Computed values

Sc3GaN4 [Cmmm], -1% biaxial strain in the (010) plane by PET-OMAD-S (machine-learned potential) → V/N 11 Å3/atom
NbZr3CN3 [Amm2, no. 38] by LDA → V/N 12 Å3/atom
strontium molybdate [P2_1/m, no. 11] by HSE06 → V/N 16 Å3/atom [lab value: SrMoO4 (I41/a): volume 14.71 Å³/atom (diffraction)]
CaPd2AgZn2 [P-3m1] by SevenNet-l3i5 (machine-learned potential) → V/N 18 Å3/atom
GeSn6C [P3m1, no. 156], biaxially strained by -1.2% in the (0001) plane by HSE06 → V/N 28 Å3/atom
AuPd2Zr [I4/mmm, no. 139], at 5 GPa by HISS+SOC → V/N 16 Å3/atom
ZnCd2MgO4 [Pm, no. 6] by PBEsol → V/N 14 Å3/atom
AgScSe2 [P-3m1, no. 164], at 2 GPa by PBEsol → V/N 20 Å3/atom
Al2GaN3 [P3m1, no. 156], biaxially strained by -2% in the (0001) plane by PET-OMat-S (machine-learned potential) → V/N 11 Å3/atom
NiRhHf2 [P4/mmm, no. 123] by PET-OMat-S (machine-learned potential) → V/N 17 Å3/atom
FeV2NbTi2 [C2/m, no. 12], biaxially strained by -3% in the (100) plane by r²SCAN+rVV10 → V/N 14 Å3/atom
V2LuYO8 [I-4, no. 82] by PET-OMat-S (machine-learned potential) → V/N 12 Å3/atom
CdBiO2I [I4mm] by PBEsol → V/N 20 Å3/atom
TlLaS2 [R-3m, no. 166] by vdW-DF3-opt1 → V/N 28 Å3/atom
indium(I) chloride [P6_3/mmc, no. 194] by PBEsol → V/N 38 Å3/atom [lab value: InCl (P213): volume 29.56 Å³/atom (diffraction)]
ordered InTe0.5S0.5 [Pmn2_1, no. 31], under uniaxial strain of +1% in the [001] direction by LDA (remark: doubtful: it relaxed to a cell whose proportions differ from the given one's by over 8%) → V/N 27 Å3/atom
ThCr2Si2-type Co2SrSi2 by HSE06 → V/N 16 Å3/atom
Sc2Sn2S5 [P-3m1, no. 164] by LDA → V/N 21 Å3/atom
PbHf [Cmcm, no. 63] by HSE06 → V/N 24 Å3/atom
BiMg2CaAs [P3m1, no. 156] by r2SCAN → V/N 27 Å3/atom
BaAuZn3 [I4mm] by optB86b-vdW → V/N 22 Å3/atom
L12 Pd3Ti [Pm-3m, no. 221] by HSE06 → V/N 15 Å3/atom [lab value: volume 13.94 Å³/atom (diffraction)]
SnHgCuAgS4 [I-4, no. 82] by B3PW91 → V/N 23 Å3/atom
AlCu2Ta [Cmmm, no. 65] by vdW-DF3-opt1 → V/N 14 Å3/atom